Computed values

Within r2SCAN, Ta8NiC4S8 (space group R-3m) (+1% biaxial strain in the (0001) plane) (remark: doubtful) is found to have a strain energy per atom of 3.066 meV per atom and a half-trace of the in-plane stress tensor (compression negative) of 3.314 GPa. Within PBEsol, ZrPt5Cu2 (space group I4/mmm) (remark: without LO-TO splitting) is found to have a top zone-centre optical mode of 223 cm^-1. hexagonal Mg2Ni (space group P6222) was studied in r2SCAN, where its volume per atom equals 16.6 Å³/atom. As measured, Mg2Ni (P6222) has a volume of 17.25 Å³/atom (diffraction). MnFe3N4 (space group P-43m) was studied in HSE06, where its D(E) averaged from about 0.2 eV below to about 0.2 eV above EF equals 0.161 states/eV per atom, its spin polarisation in the vicinity of the Fermi level equals 12.09 % and its largest on-site spin moment equals 3.576 μB. Within HSE06, InAl3Sb4 (space group Fmmm) is found to have a theoretical band gap of 0.00 eV. ScCu4Sb2 (space group P42/mnm) was studied in LDA, where its D(E) averaged from about 0.4 eV below to about 0.4 eV above EF equals 0.371 states/eV per atom. Within PBEsol, YCuS2 (space group C2/m) (cell parameters taken from YCuSe2) (remark: doubtful) is found to have an average electron effective mass of 1.19 m_0. Within PBEsol, Ni3AuSn2Sb (space group Cm) is found to have an E_f of -0.22 eV atom⁻¹. Cr2Ru (space group P-3m1) was studied in r2SCAN (remark: doubtful), where its K0 equals 161 GPa. Within PBEsol+DMFT, Fe5RhNi2 (space group I4/mmm) is found to have a largest persistent d-electron local moment in the paramagnet of 1.867 μB and a largest instantaneous d-electron local moment of 2.406 μB. Within HSE06, Ba3SSe2 (space group P-3m1) (+2% biaxial strain in the (11-20) plane) is found to have a lattice parameter a of 4.687 Å, a cell parameter along the c axis of 11.59 Å, a volumetric mass density of 4.615 g/cm3, a mean nearest-neighbour distance of 3.275 Å, a minimum first-shell distance around Se of 3.312 Å and a maximum distance from Se to its first-shell neighbors of 3.362 Å. cobalt digermanide (space group P42/mnm) ((001) in-plane biaxial strain of +3%) was studied in HSE06, where its volume per atom equals 16.7 Å³/atom. Ba2VInAl2S8 (space group P-42m) was studied in r2SCAN, where its theoretical band gap equals 1.13 eV. Within LDA, B2 VRu (space group Pm-3m) is found to have a volume per atom of 12.9 Å³/atom. In experiments on it, the volume is 13.50 Å³/atom (diffraction). ordered ZrS0.2Se1.8 (space group P3m1) was studied in rVV10 (remark: doubtful: the gap is so narrow that the bands may be inverted), where its average electron effective mass equals 0.49 m_0. ZrO2 (space group P42/nmc) (+1.5% shear strain between [001] and [110]) was studied in HSE06, where its theoretical Eg (direct) equals 5.835 eV, its strain energy per atom equals 0.238 meV per atom and its shear stress component equals 0.451 GPa. Experimentally, ZrO2 (tetragonal, P42/nmc) has a smallest direct gap of 5.87 eV (film, nanostructure, 5 nm layers in Al2O3 nanolaminate, Al2O3 absorption subtracted, optical transmission and reflection). Within HSE06, ordered LaAs0.8P0.2 (space group I4/mmm) (remark: doubtful: the gap is so narrow that the bands may be crossed or inverted) is found to have a theoretical Eg (direct) of 0.162 eV. gamma-gallium monoselenide was studied in optB88-vdW, where its average electron effective mass equals 0.12 m_0. As measured, GaSe (phase not stated) has an electron mass of 0.5 m_e (in the basal plane, indirect-gap conduction band minimum). MnCoGe (space group I4mm) was studied in WC, where its theoretical band gap equals 0.00 eV. Cs2SI2Br4 (space group I4/mmm) was studied in SCAN, where its E_f equals -1.04 eV atom⁻¹. MgTlAlTe4 (space group I-4) was studied in PBEsol, where its wavenumber of the lowest-lying optical phonon at the Brillouin zone centre (negative if imaginary) equals 45.18 cm^-1. PbHg3SSe3 (space group P3m1) (-4.5% biaxial strain in the (0001) plane) was studied in HSE06, where its theoretical band gap equals 0.62 eV. monoclinic Cr5Te8 was studied in r2SCAN, where its D(E) averaged from about 0.4 eV below to about 0.4 eV above EF equals 0.334 states/eV per atom, its spin polarisation in the vicinity of the Fermi level equals 51.36 % and its largest on-site spin moment equals 3.416 μB. C10H16O5 (space group P1) (at 1 GPa) was studied in r2SCAN+D3(BJ), where its theoretical band gap equals 6.07 eV. Within SevenNet-l3i5 (machine-learned potential), Zr4Cr2IrRh (space group P4/mmm) is found to have a K0 of 142 GPa. NaBiTi2O6 (space group C2/m) was studied in optPBE-vdW, where its theoretical Eg (direct) equals 2.912 eV. In experiments on Na0.5Bi0.5TiO3 (alloy, R3c), the optical gap is 3.03 eV (ceramic, direct-gap Tauc extrapolation, UV-visible Tauc plot). Within G0W0+BSE, ordered Hf0.75Zr0.25O2 (space group Amm2) ((001) in-plane biaxial strain of +3%) is found to have a n_BSE(589 nm) of 2.225. Within PBEsol, 4H-GeC (space group P63mc) (-4.5% uniaxial strain along [0001]) is found to have a hole conductivity effective mass (directional harmonic mean) of 0.402 m_0, a strain energy per atom of 35.95 meV per atom and an axial stress under uniaxial loading (tensile positive) of -21.64 GPa. kesterite CZSiS was studied in WC, where its volume per atom equals 17.7 Å³/atom. Measurements on Cu2ZnSiS4 (Pmn21) find a volume of 18.26 Å³/atom (296 K, diffraction). Within r2SCAN+D4+SOC, C2H12Al2N2 (space group P21/c) is found to have an average electron effective mass of 0.99 m_0. C2P4O4Se3 (space group C2/c) was studied in HSE06+D3, where its volume per atom equals 20.4 Å³/atom. Within PBEsol+D3(BJ), copper aluminum dioxide (space group Pna21) (remark: doubtful: it includes the strain energy of another functional's geometry) is found to have an E_f of -1.84 eV atom⁻¹.